{"compound": "monoclinic LuScAu2O6", "space_group": "P2/m, No. 10", "system": "ε_biax = +4.5% in the (100) plane, all other strains zero", "method": "HISS", "computed direct band gap [eV]": 2.445, "strain energy per atom [meV atom⁻¹]": 68.05, "mean in-plane stress (negative in compression) [GPa]": 16.63}
{"compound": "orthorhombic ordered In0.75Al0.25As", "space_group": "Amm2, No. 38", "system": "in the unit cell of In3AlP4", "method": "r2SCAN", "computed direct band gap [eV]": 1.161}
{"compound": "orthorhombic PbCd3SeTe3", "space_group": "Pmm2, No. 25", "method": "r2SCAN", "computed direct band gap [eV]": 1.890}
{"compound": "Pb5S4Te", "space_group": "R-3m", "method": "HSE06", "computed direct band gap [eV]": 0.899}
{"compound": "rhombohedral ordered AlP0.6As0.2Sb0.2", "space_group": "R3m, No. 160", "system": "in the unit cell of Ga5P3AsSb", "method": "HSE06", "computed direct band gap [eV]": 1.470}
{"compound": "tetragonal ordered Ba0.25Ca0.75S", "space_group": "P4/mmm, No. 123", "system": "at p = 2 GPa", "method": "LDA", "computed direct band gap [eV]": 1.623}
{"compound": "orthorhombic ordered Al0.75In0.25P0.75As0.25", "space_group": "Pmm2, No. 25", "method": "HSE06", "computed direct band gap [eV]": 2.251}
{"compound": "orthorhombic SrIn2S2Se2", "space_group": "Cccm, No. 66", "method": "HSE06", "computed direct band gap [eV]": 2.952}
{"compound": "K2YSbTe4", "space_group": "P2/m", "method": "evGW0@r²SCAN", "computed direct band gap [eV]": 2.065}
{"compound": "orthorhombic ordered Ga0.25Al0.75N", "space_group": "Amm2, No. 38", "system": "biaxially strained by -1.5% in the (001) plane", "method": "HSEsol", "computed direct band gap [eV]": 4.464, "lab value": "Ga0.25Al0.75N (alloy, wurtzite, P63mc): band gap = 5.25 eV (film, 300 K, deep-UV photoluminescence)"}
{"compound": "rhombohedral Hf2PtSe6", "space_group": "R-3, No. 148", "method": "DD-r²SCANH", "computed direct band gap [eV]": 1.755}
{"compound": "trigonal LuInAl2O6", "space_group": "P-3m1, No. 164", "method": "HISS", "computed direct band gap [eV]": 5.857, "hole effective mass mh* harmonically averaged over directions [m_0]": 1.554}
{"compound": "Cd6Se4TeS", "space_group": "Cm", "system": "on the lattice of Hg6Se4TeS", "method": "r2SCAN", "computed direct band gap [eV]": 0.756}
{"compound": "rhombohedral barium metatitanate", "system": "ε_biax = +3% in the (10-10) plane, all other strains zero", "method": "RS-DDH", "computed direct band gap [eV]": 4.882, "lab value": "unstrained BaTiO3 (P4mm): smallest direct gap = 3.05 eV (298 K, optical absorption)"}
{"compound": "cubic Rb6OTe2", "space_group": "Fm-3m, No. 225", "system": "in the unit cell of Cs6OTe2", "method": "r2SCAN", "computed direct band gap [eV]": 1.570}
{"compound": "rhombohedral B7NSb6", "space_group": "R3, No. 146", "method": "LDA", "computed direct band gap [eV]": 1.715}